Simulation summary

At the PET-MAD-S 1.6 (machine-learned potential) level, Bi₂Ge₂Se₅ (#8) (remark: without LO-TO splitting) shows a highest phonon wavenumber at q = 0 (without LO–TO splitting) of 194 cm⁻¹.
According to GGA-PBE, Ga₄N₃P (#215) (under 5 GPa pressure) (remark: without LO-TO splitting) has a highest phonon wavenumber at q = 0 (without LO–TO splitting) of 560 cm⁻¹.
According to MEAM (force field), L12 Fe3Pt (Pm-3m) (at 9 GPa) (remark: without LO-TO splitting) has a highest phonon wavenumber at q = 0 (without LO–TO splitting) of 255 cm⁻¹.
At the PET-OMAD-S (machine-learned potential) level, Ruddlesden-Popper Sr2TiO4 (I4/mmm) (at 5 GPa) (remark: without LO-TO splitting) shows a highest phonon wavenumber at q = 0 (without LO–TO splitting) of 577 cm⁻¹. As measured, Sr2TiO4 (I4/mmm) at ambient pressure has a highest zone-centre phonon of 578 cm⁻¹ (powder, Raman).
According to PET-OMAD-S+D3(BJ) (machine-learned potential), O₂PbSn (#129) ((001) in-plane biaxial strain of -1.6%) (remark: without LO-TO splitting) has a highest phonon wavenumber at q = 0 (without LO–TO splitting) of 512 cm⁻¹.
At the PET-OMat-S (machine-learned potential) level, Cr₄Mo₃N₈Zr (#8) (remark: without LO-TO splitting) shows a highest phonon wavenumber at q = 0 (without LO–TO splitting) of 659 cm⁻¹.
At the r²SCAN level, Li₂MnN₂ (#164) (remark: without LO-TO splitting) shows a highest phonon wavenumber at q = 0 (without LO–TO splitting) of 688 cm⁻¹.
According to GGA-PBEsol, a 2D sheet of SSeSn (remark: without LO-TO splitting) has a highest phonon wavenumber at q = 0 (without LO–TO splitting) of 327 cm⁻¹.
According to PBE+D3(BJ), zinc-blende InP (F-43m) (-1.5% biaxial strain in the (001) plane) (remark: without LO-TO splitting) has a highest phonon wavenumber at q = 0 (without LO–TO splitting) of 305 cm⁻¹. In experiments on unstrained InP (zinc blende (B3), F-43m), the highest zone-centre phonon is 306.9 cm⁻¹ (confocal micro-Raman).
At the PET-OMat-S (machine-learned potential) level, Ti3WSi8 (Amm2) (remark: without LO-TO splitting) shows a highest phonon wavenumber at q = 0 (without LO–TO splitting) of 438 cm⁻¹.
According to GGA-PBE, AgIn (P-6m2) (remark: without LO-TO splitting) has a highest phonon wavenumber at q = 0 (without LO–TO splitting) of 140 cm⁻¹.
At the GGA-PBE level, C₂NbTa (#187) ((0001) in-plane biaxial strain of +0.8%) (remark: without LO-TO splitting) shows a highest phonon wavenumber at q = 0 (without LO–TO splitting) of 675 cm⁻¹.
At the r²SCAN level, half-Heusler CoNbSb (#216) ((001) in-plane biaxial strain of +0.8%) (remark: without LO-TO splitting) shows a highest phonon wavenumber at q = 0 (without LO–TO splitting) of 222 cm⁻¹.
According to SevenNet-l3i5 (machine-learned potential), As₃GaIn₂ (#44) ((001) in-plane biaxial strain of +1%) (remark: without LO-TO splitting) has a highest phonon wavenumber at q = 0 (without LO–TO splitting) of 219 cm⁻¹.
According to SevenNet-l3i5 (machine-learned potential), AlLa₂O₆Sc (#123) (remark: without LO-TO splitting) has a highest phonon wavenumber at q = 0 (without LO–TO splitting) of 725 cm⁻¹.
According to GGA-PBEsol, protactinium(IV) chloride (#141) (at the lattice parameters of PaBr₄) (remark: without LO-TO splitting) has a highest phonon wavenumber at q = 0 (without LO–TO splitting) of 258 cm⁻¹.